First-principles data

Task: estimate the vdW-DF-C09 result for InGaN2 [P3m1].
Answer: calculated band gap 0.23 eV
In experiments on In0.5Ga0.5N (alloy, wurtzite, P63mc), the band gap is 1.75 eV (film, 295 K, optical absorption).

Q: What does MACE-MPA-0+D3(BJ) (machine-learned potential) give for ScLuO3 [R32]?
A: The bulk modulus is 168 GPa.